First-principles data

crystal; symmetry; system; method; remark; static permittivity; measured
otavite (CdCO3); R-3c; -; DFT (PBE); -; 10; -
LiIO3; P63; +1% biaxial strain in the (0001) plane; DFT (PBE); -; 8; unstrained LiIO3 (P63): static permittivity 6.6 (for longitudinal-wave transducer element)
Cs1 Li1 O4 Te1; I-4; -; DFT (PBE); -; 6; -
wurtzite AlSb; P63mc; -2.25% biaxial strain in the (10-10) plane, other dimensions held; DFT (PBEsol); doubtful; 13; unstrained AlSb (F-43m): static permittivity 11 (300 K)
Si2CO6; C2; -; DFT-LDA; -; 6; -
Al2 N3 Sc1; P6_3mc; -; r2SCAN meta-GGA; -; 10; -
Ca2 H3 N1 O6; P-62m; -; DFT (PBEsol); -; 11; -
Ge3SiO8; Cmmm; +1% biaxial strain in the (100) plane; DFT (PBE); -; 16; -
pyrite-type CdS2; -; +3% uniaxial strain along [111]; DFT (PBEsol); -; 15; -
Ba2ZrSnO6; Fm-3m; -; DFT (PBEsol); -; 28; -
Br1 O3 Rb1; R3m; -; DFT (PBE); -; 7; -
Al1 P2 Sc1; P3m1; at 2 GPa; DFT (PBE); -; 12; -
cubic BaF2; Fm-3m; -; DFT (PBEsol); -; 8; static permittivity 7.33 (cubic, at 2 MHz)
Al1 Ga5 P6; C222; +2.4% biaxial strain in the (001) plane, other dimensions held; DFT (PBEsol); -; 13; -
YPaO4; I41/amd; +1.5% biaxial strain in the (001) plane; r²SCAN+D3(BJ); -; 24; -
ordered Hf0.5Ti0.5Cl4; P2; +3% uniaxial strain along [001], other dimensions held; PBE+D3(BJ); -; 6; -
Bi2 Cl1 Lu1 O4; P4/mmm; -; DFT (PBE); -; 27; -
Nb1 O6 Pb2 Sc1; Amm2; +1% biaxial strain in the (001) plane; DFT (PBEsol); -; 54; -
ordered CdS0.5Se0.5; P3m1; -; DFT (PBE); doubtful; 11; -
Ga1 In1 O6 Sc2; R3; +1.5% uniaxial strain along [1-100]; DFT (PBEsol); -; 18; -
NaI; Fm-3m; -; DFT (PBE); -; 8; static permittivity 7.28 (298 K)
Sc2InAlN4; R-3m; -1% uniaxial strain along [0001]; DFT (PBEsol); -; 36; -
rutile GeO2; -; at 15 GPa; DFT (PBEsol); -; 12; GeO2 (P42/mnm) at ambient pressure: static permittivity 14.5 (single crystal, in the basal plane, infrared reflectance)
KZnF3 fluoroperovskite; -; -2.4% uniaxial strain along [001], other dimensions held; r2SCAN meta-GGA; -; 8; unstrained KZnF3 (Pm-3m): static permittivity 8.85